Calculated properties

- 3R-tantalum(IV) selenide: DFT-LDA calculated band gap E_g 0.0 eV; vs observed: band gap = 0 eV (a metal, no gap)